With MACE-MPA-0 (machine-learned potential), we obtain for Mn₂Fe₃In₃ (space group Pmmm) a bulk modulus of 105 GPa.
With HSE06, we obtain for AgSbH₆ (space group P4/mmm) (P4/mmm order with 67% unlike pairs) a calculated band gap of 0.00 eV.
Calculations on Hf4MnCu (space group P4/mmm) with PBEsol yield a volume of 17.7 Å³/atom.
With PBEsol, we obtain for LaKF₄ (space group P4/mmm) a density of 4.181 g/cm³, a mean distance to the nearest neighbour of 2.463 Å, a lattice constant a of 4.049 Å, a lattice constant c of 6.153 Å and a mean distance from the K site to its 8 nearest neighbours of 2.676 Å.
With r2SCAN, we obtain for BaVAs₂O₈ (space group C2/m) (-0.5% biaxial strain in the (001) plane) a volume of 14.3 Å³/atom. In experiments on unstrained BaVAs2O8 (P21/c), the volume is 13.99 Å³/atom (diffraction).
Calculations on Cu₃Ni₃Sn₂ (space group Pm) (+1.2% biaxial strain in the (010) plane) with PBEsol+DMFT yield a largest lasting moment of a d shell in the paramagnet of 0.071 μB, a largest instantaneous moment of a d shell of 0.960 μB and a mass enhancement of the quasiparticles of 1.288.
Calculations on iron indium sulfide (FeIn₂S₄) (space group I4̄) (-1.5% biaxial strain in the (110) plane, other dimensions held) with PET-OMat-S (machine-learned potential) yield an energy relative to the unstrained cell of 2.835 meV/atom and a mean in-plane stress, positive in tension of -1.291 GPa.
Calculations on LuCoAl₄ (space group Cmcm) with PET-OMat-S (machine-learned potential) yield a volume of 16.8 Å³/atom.
With PET-MAD-S 1.6+D3(BJ) (machine-learned potential), we obtain for Sc₂H₂FBr₃ (space group P3m1) (+6.75% shear strain between [11-20] and [0001]) an energy relative to the unstrained cell of 2.122 meV/atom and a shear stress of 0.569 GPa.
Calculations on Ca₂Sn₄Se₃S₃ (space group P2/m) with PBEsol yield a lattice constant a of 7.152 Å, a lattice constant b of 4.128 Å, a lattice constant c of 10.19 Å, a density of 4.900 g/cm³, a mean distance to the nearest neighbour of 2.909 Å and a β of the conventional cell of 90.00 °.
Calculations on Mn₄NiGa₅ (space group P4/mmm) with LAK yield a magnetic moment of 1.23 μB/atom.
Calculations on hexagonal tungsten disilicide (space group P6₂22) (+2% uniaxial strain along [0001]) with LDA (remark: doubtful: the gap is so narrow that the bands may be crossed or inverted) yield a calculated band gap of 0.08 eV. As measured, WSi2 (hexagonal, P6222) has a band gap of 0.4 eV (film, thermal gap from intrinsic region above 800 K, metastable phase, sheet resistivity vs temperature).